First-principles data

Zr2TaB6 (R-3m, no. 166)
functional: SCAN
remark: doubtful: it includes the strain energy of another functional's geometry
ΔH_mix relative to ZrB2 (P6/mmm) and TaB2 (P6/mmm): -10.76 meV atom⁻¹

cristobalite-type BPO4 (I-4), +1% biaxial strain in the (100) plane
functional: HSE06@PBE
computed minimum vertical band gap: 9.626 eV

rock-salt RbI (Fm-3m)
functional: GW (G0W0 from PBE)
computed minimum vertical band gap: 5.962 eV
measured: band gap = 6.1 eV (rocksalt)

AuCu2In (P3m1, no. 156), fixed AuAg2In cell
functional: rVV10
near-Fermi-level density of states (DOS, window half-width ≈ 0.2 eV): 0.336 states/eV per atom

HgTe (F-43m)
functional: PBEsol
modulus of rigidity (Hill average): 13.99 GPa
isotropic Young's modulus in the Voigt–Reuss–Hill (VRH) scheme: 37.78 GPa
stiffness matrix element C11: 52.57 GPa
stiffness matrix element C12: 37.02 GPa
stiffness matrix element C44: 20.72 GPa
νH: 0.351
measured: shear modulus = 14.6 GPa (290 K, Hill average from single-crystal stiffnesses), Young's modulus = 39.4 GPa (290 K, Hill average from single-crystal stiffnesses), C11 = 54.8 GPa (zincblende, 290 K), C12 = 38.1 GPa (zincblende, 290 K), C44 = 21.23 GPa (single crystal, 298 K), Poisson's ratio = 0.344 (isotropic average of measured elastic constants)

Ir, +1.2% uniaxial strain parallel to [001]
functional: PBE
ρλ figure of merit for basal-plane transport: 3.761 10⁻¹⁶ Ω m²
product of resistivity and electron mean free path along the c direction: 3.666 10⁻¹⁶ Ω m²
E_strain: 2.997 meV atom⁻¹
uniaxial stress σ (positive in tension): 5.203 GPa

purple gold (AuAl2), under 5 GPa pressure
functional: PBEsol
electron-phonon coupling constant λ: 0.316
electron mean free path λ (300 K): 19.61 nm

NaCl-type InTe, under 8 GPa pressure
functional: PBE
volume: 27.4 A^3/atom
measured: InTe (Fm-3m) at ambient pressure: volume = 29.22 Å³/atom (diffraction)

Cd2TeS (Cm, no. 8)
functional: PBEsol
volume: 29.2 A^3/atom

B1 RbCl
functional: PBEsol
volume: 35.0 A^3/atom
measured: volume = 35.63 Å³/atom (diffraction)

ScAuC (P63mc, no. 186)
functional: PBEsol
directionally averaged hole effective mass (harmonic mean): 0.662 m₀
modulus of rigidity (Hill average): 52.86 GPa
isotropic Young's modulus in the Voigt–Reuss–Hill (VRH) scheme: 140.0 GPa
stiffness matrix element C11: 219.7 GPa
stiffness matrix element C12: 139.1 GPa

MoVC (P3m1, no. 156), fixed TaVC cell
functional: optB86b-vdW
near-Fermi-level density of states (DOS, window half-width ≈ 0.2 eV): 0.546 states/eV per atom
average vF: 4.214 10⁵ m/s

AlB3N4 (P-4m2, no. 115), -2.25% isotropic strain within the (100) plane
functional: PBE0@PBE
computed band gap Eg: 5.09 eV

alpha-GeTe, under 2 GPa pressure
functional: PBEsol
bulk modulus: 55 GPa
measured: GeTe (rhombohedral, R3m) at ambient pressure: bulk modulus = 38.7 GPa (ceramic, 300 K, derived from ultrasonic sound velocities)

B2 CoAl (Pm-3m)
functional: MS2
near-Fermi-level density of states (DOS, window half-width ≈ 0.2 eV): 0.317 states/eV per atom
average vF: 2.723 10⁵ m/s

L10 NiCu (P4/mmm)
functional: vdW-DF-cx
average vF: 2.944 10⁵ m/s